DFT results

zincblende boron phosphide / HSE06 / theoretical electronic band gap: 2.00 eV; vs experiment: band gap = 2.0 eV (zinc blende)
ScGaN₂ [P3m1] / GW (G0W0 from PBE) / theoretical electronic band gap: 3.09 eV
rocksalt barium sulphide, -0.8% (110) biaxial strain / GW (G0W0 from PBE) / theoretical electronic band gap: 3.37 eV; vs experiment: unstrained BaS (Fm-3m): band gap = 3.78 eV
alpha-rhombohedral boron, (101̄0)-plane biaxial strain: -2.4%, cell clamped out of plane / HSE06@PBE / theoretical electronic band gap: 1.74 eV; vs experiment: unstrained B (phase not stated): band gap = 1.53 eV (298 K)
SrGaGeH [P3m1], (0001)-plane biaxial strain: +1.5%, cell clamped out of plane / HSE06@PBE / theoretical electronic band gap: 0.84 eV
hexagonal close-packed osmium / PBE+rVV10L / theoretical electronic band gap: 0.00 eV; vs experiment: band gap = 0 eV (a metal, no gap)
KI [Fm-3m] / PBE+D3(BJ) / theoretical electronic band gap: 4.01 eV; vs experiment: band gap = 6.2 eV (rocksalt)
cubic aluminium phosphide, under uniaxial strain of -2% in the [001] direction / GLLB-SC / theoretical electronic band gap: 2.50 eV; vs experiment: unstrained AlP (zincblende, F-43m): band gap = 2.4 eV (indirect)
Si2N2O [Cmc21], +3% uniaxial strain along [010], other dimensions held / PBE0@PBE / theoretical electronic band gap: 7.08 eV
Ca₂ZnN₂ [I4/mmm] / HSE06@PBE / theoretical electronic band gap: 1.81 eV; vs experiment: optical gap = 1.6 eV (roughly, an indirect gap, at 300 K, by diffuse reflectance, on a polycrystal)
rocksalt calcium selenide [Fm3̄m] / GW (G0W0 from PBE) / theoretical electronic band gap: 3.59 eV; vs experiment: band gap = 3.85 eV (NaCl structure, 2 K, indirect, X-Gamma)
zincblende beryllium sulphide / r2SCAN0 / theoretical electronic band gap: 5.02 eV; vs experiment: band gap = 5.5 eV
HfNiSi [F-43m], at 8 GPa / r²SCAN / theoretical electronic band gap: 0.91 eV
copper indium sulfide (CuInS₂) [R3̄m] / PBE / theoretical electronic band gap: 0.81 eV; vs experiment: CuInS2 (chalcopyrite, I-42d): band gap = 1.53 eV (single crystal, 300 K, spectroscopic ellipsometry)
C [Fd-3m], +0.8% uniaxial strain along [001] / GW (G0W0 from PBE) / theoretical electronic band gap: 5.36 eV; vs experiment: unstrained C (diamond, Fd-3m): band gap = 5.47 eV
3C-SiC [F-43m], -1% uniaxial strain along [110] / GW (G0W0 from PBE) / theoretical electronic band gap: 2.12 eV; vs experiment: unstrained SiC (3C, F-43m): band gap = 2.36 eV (300 K)
Ca₃AsCl₃ [Pm3̄m] / LDA / theoretical electronic band gap: 1.47 eV
CuRhO₂ [R3̄m], in the unit cell of CuAlO₂ / r²SCAN / theoretical electronic band gap: 1.16 eV; vs experiment: unstrained CuRhO2 (3-layer polytype, R-3m): band gap = 1.9 eV (powder, absorption edge in diffuse reflectance)
ZrW₃Al₂C₂ [P3m1] / r²SCAN / theoretical electronic band gap: 0.00 eV
Al2PAs [P3m1] / HSE06 / theoretical electronic band gap: 2.41 eV
B1 lithium bromide, at 15 GPa / GW (G0W0 from PBE) / theoretical electronic band gap: 7.64 eV; vs experiment: LiBr (Fm-3m) at ambient pressure: band gap = 7.6 eV
antifluorite magnesium stannide [Fm3̄m], +1.5% (001) biaxial strain / PBEsol / theoretical electronic band gap: 0.00 eV; vs experiment: unstrained Mg2Sn (antifluorite, Fm-3m): band gap = 0.21 eV (298 K)
indium(I) iodide (InI) [Cmcm], at 1 GPa / PBEsol / theoretical electronic band gap: 0.70 eV
w-BN [P63mc], at 10 GPa / HSE06@PBE / theoretical electronic band gap: 6.53 eV; vs experiment: BN (hexagonal, P63/mmc) at ambient pressure: band gap = 6.4 eV (approximate)